Computed values

RbSmO2 (space group R-3m) by DFT-PBEsol => cell length a 3.557 angstrom, lattice parameter c 19.28 angstrom, ρ_calc 6.317 g/cm³, mean nearest-neighbor separation 2.492 angstrom; vs lab value: a = 3.595, c = 19.55 Å (diffraction)
Al4In2N3As3 (space group P3m1, No. 156), +1.5% shear strain between [0001] and [1-100] by DFT (r2SCAN) => density of states within about 0.4 eV of the Fermi energy 0.069 states/eV per atom, strain-induced change in total energy 0.452 meV/atom, shear stress 0.540 GPa
MgCdS2 (space group P-4m2) by DFT-PBEsol => calculated energy gap 2.03 eV
cubic perovskite NbCaO3 by optB88-vdW => atomic volume 12.9 A^3/atom
CrMoN2 (space group P4/mmm), at 6 GPa by PBEsol+DMFT => calculated energy gap 0.00 eV
Ga4HgP4Te (space group R3m, No. 160) by hybrid DFT (HSE06) => ΔHf -0.37 eV/atom
KS (space group P-62m, No. 189) by hybrid DFT (HSE06) => calculated energy gap 2.62 eV
GaBPAs (space group R3m, No. 160) by PET-MAD-S 1.6 (machine-learned potential) => ΔHf -0.22 eV/atom
Nb2NiS4Se2 (space group C2/m, No. 12), +1.2% shear strain between [001] and [010] by r2SCAN+rVV10 => density of states within about 0.2 eV of the Fermi energy 0.174 states/eV per atom
CoScBaO6 (space group P312, No. 149) by PBEsol+SOC => magnetization M 0.44 μ_B/atom
Li2MgSnS4 (space group I-4) by rSCAN (remark: doubtful: it includes the strain energy of another functional's geometry) => ΔHf -1.24 eV/atom
Co2MnSe4 (space group C2/m, No. 12) by DFT (r2SCAN) => ρ_calc 6.405 g/cm³, mean nearest-neighbor separation 2.428 angstrom, cell length a 12.80 angstrom, unit-cell parameter b 3.612 angstrom, lattice parameter c 6.248 angstrom, interaxial angle β in the conventional cell 118.7 °
CoSbS3 (space group C2/m, No. 12) by r2SCAN+rVV10 => mean bond length between the Sb site and its 4 nearest neighbours 2.633 angstrom
SrIr2In9 (space group P6/mmm) by TM (remark: doubtful: it includes the strain energy of another functional's geometry) => ΔHf -0.25 eV/atom
Ir5Ag2 (space group I4/mmm, No. 139) by optB88-vdW (remark: doubtful: it includes the strain energy of another functional's geometry) => ΔHf 0.13 eV/atom
Nb5P (space group Cmmm, No. 65) by DFT (r2SCAN) => ρ_calc 8.116 g/cm³, mean nearest-neighbor separation 2.747 angstrom, cell length a 4.438 angstrom, unit-cell parameter b 13.41 angstrom, lattice parameter c 3.407 angstrom, mean bond length between the P site and its 14 nearest neighbours 2.955 angstrom
Pt2Au7 (space group P-31m, No. 162) by hybrid DFT (HSE06) => calculated energy gap 0.00 eV
Li7Rh (space group Fm-3m, No. 225) by DFT-PBEsol => atomic volume 15.2 A^3/atom
AuNiCr2 (space group P4/mmm, No. 123), +1.2% uniaxial strain along [110] by DFT (r2SCAN) => density of states within about 0.4 eV of the Fermi energy 1.170 states/eV per atom, max. atomic spin moment ms 3.435 μB, strain-induced change in total energy 0.664 meV/atom, tension-positive uniaxial stress 1.706 GPa
CdCuAgSiS4 (space group I-4, No. 82) by BLYP (remark: doubtful) => directionally averaged hole effective mass (harmonic mean) 0.488 m_0
Ta2HgO6 (space group P42/mnm, No. 136) by DFT-PBEsol => atomic volume 12.7 A^3/atom
MgPd4Zn4 (space group I4/mmm) by PET-OMat-S (machine-learned potential) => Voigt–Reuss–Hill shear modulus 41.38 GPa, polycrystalline Young's modulus (Hill) 110.9 GPa, elastic constant C11 179.2 GPa, elastic constant C12 64.96 GPa, elastic constant C13 99.38 GPa, elastic constant C33 150.2 GPa
CrNaSe2 (space group P-3m1, No. 164) by DFT-PBEsol => max. atomic spin moment ms 2.955 μB, MAE per atom (> 0 for easy axis) 0.007 meV/atom, volumetric magnetocrystalline anisotropy Kmc (positive for easy axis, negative for easy plane) 0.054 MJ/m³, local orbital moment on the most magnetic species 0.004 μB; vs lab value: CrNaSe2 (R-3m): ordered moment 2.36 μB (for Cr, powder neutron diffraction)
CuCdAlSe3 (space group Cm) by SevenNet-l3i5 (machine-learned potential) => atomic volume 24.6 A^3/atom
MnAt2 (space group C2/m, No. 12) by MS1 => max. atomic spin moment ms 4.466 μB
HgAu2SiS3Se (space group Cm, No. 8) by r2SCANh => onset energy of strong light absorption (abs. coeff. 10/μm) 2.860 eV, spectral reflectance at 589 nm 25.09 %, refractive index n (λ = 589 nm) 3.006, imaginary refractive index (589 nm) 0.058, refractive index n (λ = 193 nm) 2.071, imaginary refractive index (193 nm) 1.643
AuCs5As2 (space group R-3m, No. 166) by MACE-MPA-0 (machine-learned potential) (remark: without LO-TO splitting) => top zone-centre optical mode 184 cm⁻¹
Cd3MgSSe3 (space group P3m1, No. 156), -4.5% biaxial strain in the (0001) plane by r2SCANh => calculated minimum direct band gap 1.900 eV
Ta5CN4 (space group R-3m, No. 166), at 6 GPa by LDA (VWN) => density of states within about 0.2 eV of the Fermi energy 0.358 states/eV per atom
NaLiGeTeO6 (space group R3), on the lattice of NaLiTiTeO6 by WC => calculated minimum direct band gap 3.213 eV
Ti2SiPTe2 (space group P-4m2, No. 115) by LAK => density of states within about 0.2 eV of the Fermi energy 0.296 states/eV per atom
Sn2Rh3Ba (space group P6/mmm, No. 191), -1% biaxial strain in the (11-20) plane by r2SCAN+SOC (remark: doubtful) => strain-induced change in total energy 3.134 meV/atom